{"formula": "lithium barium nickel fluoride (LiBaNiF6)", "sg": "#163", "xc": "PBE+U", "a [Å]": 5.301, "length of lattice vector c [Å]": 11.08}
{"formula": "chromium nickel selenide (CrNiSe2)", "sg": "#164", "case": "at p = 2.5 GPa", "xc": "DFT (PBEsol)", "a [Å]": 3.564, "length of lattice vector c [Å]": 5.514, "ρ_calc [g cm⁻³]": 7.354, "average distance from each atom to its closest neighbor [Å]": 2.467}
{"formula": "strontium zirconium niobium oxide (Sr2ZrNbO6)", "sg": "#123", "case": "at p = 3 GPa", "xc": "DFT (PBE)", "a [Å]": 4.092, "length of lattice vector c [Å]": 8.192, "ρ_calc [g cm⁻³]": 5.512, "average distance from each atom to its closest neighbor [Å]": 2.201, "shortest Sr–neighbor distance in the first coordination shell [Å]": 2.880, "distance from strontium to the furthest atom in its first coordination sphere [Å]": 2.910}
{"formula": "intermetallic Ni5Pd3", "sg": "#139", "xc": "DFT (PBE)", "a [Å]": 5.300, "length of lattice vector c [Å]": 7.254, "ρ_calc [g cm⁻³]": 9.986, "average distance from each atom to its closest neighbor [Å]": 2.608}
{"formula": "Ge2STe", "sg": "#8", "case": "under biaxial strain of -2% in the (100) plane", "xc": "DFT (PBEsol)", "a [Å]": 7.262, "lattice constant b [Å]": 3.902, "length of lattice vector c [Å]": 6.664, "ρ_calc [g cm⁻³]": 5.657, "average distance from each atom to its closest neighbor [Å]": 2.570, "shortest Ge–neighbor distance in the first coordination shell [Å]": 2.484}
{"formula": "Cu2NbN2Br", "sg": "#187", "xc": "DFT-LDA", "a [Å]": 3.079, "length of lattice vector c [Å]": 9.137, "ρ_calc [g cm⁻³]": 7.258, "average distance from each atom to its closest neighbor [Å]": 2.101, "shortest Br–neighbor distance in the first coordination shell [Å]": 2.368, "distance from bromine to the furthest atom in its first coordination sphere [Å]": 2.368}
{"formula": "copper tin zinc oxide (CuSn2ZnO4)", "sg": "#44", "case": "at p = 3 GPa", "xc": "r2SCAN+rVV10", "a [Å]": 5.340, "lattice constant b [Å]": 5.438, "length of lattice vector c [Å]": 8.349, "ρ_calc [g cm⁻³]": 5.894, "average distance from each atom to its closest neighbor [Å]": 2.014, "average distance from the Cu site to its 4 nearest neighbors [Å]": 1.947}
{"formula": "Hg2SSe", "sg": "P3m1", "case": "+0.5% uniaxial strain along [0001]", "xc": "DFT (PBE)", "a [Å]": 4.327, "length of lattice vector c [Å]": 7.134, "ρ_calc [g cm⁻³]": 7.353, "average distance from each atom to its closest neighbor [Å]": 2.630, "shortest Hg–neighbor distance in the first coordination shell [Å]": 2.603, "distance from mercury to the furthest atom in its first coordination sphere [Å]": 2.723}
{"formula": "Ga4N3Cl3", "case": "sheet, uniaxial ε = +2% along the shortest lattice translation", "xc": "DFT-LDA", "a [Å]": 3.291, "lattice constant b [Å]": 15.95, "average distance from each atom to its closest neighbor [Å]": 1.946, "vertical distance between the top and bottom atoms [Å]": 5.523, "shortest Cl–neighbor distance in the first coordination shell [Å]": 2.108, "distance from chlorine to the furthest atom in its first coordination sphere [Å]": 2.284}
{"formula": "gadolinium iridium germanide (Gd2IrGe3)", "sg": "#194", "xc": "PBE+U", "a [Å]": 8.495, "length of lattice vector c [Å]": 8.086}
{"formula": "cerium platinum silicide (CePt2Si2)", "sg": "#129", "xc": "DFT (PBEsol)", "a [Å]": 4.204, "length of lattice vector c [Å]": 9.755, "ρ_calc [g cm⁻³]": 11.29, "average distance from each atom to its closest neighbor [Å]": 2.572, "observed": "a = 4.25, c = 9.8 Å (powder)"}
{"formula": "LaScO3", "sg": "P3m1", "xc": "r2SCAN meta-GGA", "a [Å]": 3.697, "length of lattice vector c [Å]": 5.866, "ρ_calc [g cm⁻³]": 5.544, "average distance from each atom to its closest neighbor [Å]": 2.195, "shortest La–neighbor distance in the first coordination shell [Å]": 2.351, "distance from lanthanum to the furthest atom in its first coordination sphere [Å]": 2.480, "observed": "LaScO3 (perovskite, Pnma): density = 5.786 g/cm³ (from unit-cell volume)"}
{"formula": "intermetallic NbNi3", "sg": "#59", "case": "under biaxial strain of -0.75% in the (001) plane", "xc": "DFT (PBEsol)", "a [Å]": 4.163, "lattice constant b [Å]": 5.005, "length of lattice vector c [Å]": 4.524, "ρ_calc [g cm⁻³]": 9.478, "average distance from each atom to its closest neighbor [Å]": 2.492, "shortest Ni–neighbor distance in the first coordination shell [Å]": 2.487, "observed": "NbNi3 (Pmmn): a = 4.25, b = 5.11, c = 4.54 Å (diffraction, on the paper's own axes)"}
{"formula": "Hg2AsF", "sg": "#187", "xc": "DFT (PBE)", "a [Å]": 4.591, "length of lattice vector c [Å]": 5.398, "ρ_calc [g cm⁻³]": 8.345, "average distance from each atom to its closest neighbor [Å]": 2.650, "shortest As–neighbor distance in the first coordination shell [Å]": 2.650, "distance from arsenic to the furthest atom in its first coordination sphere [Å]": 2.699}
{"formula": "intermetallic GaAlBi2", "sg": "#115", "case": "uniaxial strain ∥ [001]: +2%", "xc": "DFT (PBE)", "a [Å]": 4.536, "length of lattice vector c [Å]": 6.549, "ρ_calc [g cm⁻³]": 6.341, "average distance from each atom to its closest neighbor [Å]": 2.796, "shortest Bi–neighbor distance in the first coordination shell [Å]": 2.795, "distance from bismuth to the furthest atom in its first coordination sphere [Å]": 2.800}
{"formula": "Zr2NCl", "sg": "#187", "case": "under biaxial strain of +2.4% in the (0001) plane", "xc": "DFT (PBE)", "a [Å]": 3.225, "length of lattice vector c [Å]": 7.012, "ρ_calc [g cm⁻³]": 6.096, "average distance from each atom to its closest neighbor [Å]": 2.464, "shortest Zr–neighbor distance in the first coordination shell [Å]": 2.361, "distance from zirconium to the furthest atom in its first coordination sphere [Å]": 2.361}